First-principles data

β-tin (101) surface, 22.7 Å thick; DFT-LDA; theoretical band gap: 0.0 eV [measured: bulk Sn (I41/amd): band gap = 0 eV (a metal, no gap)]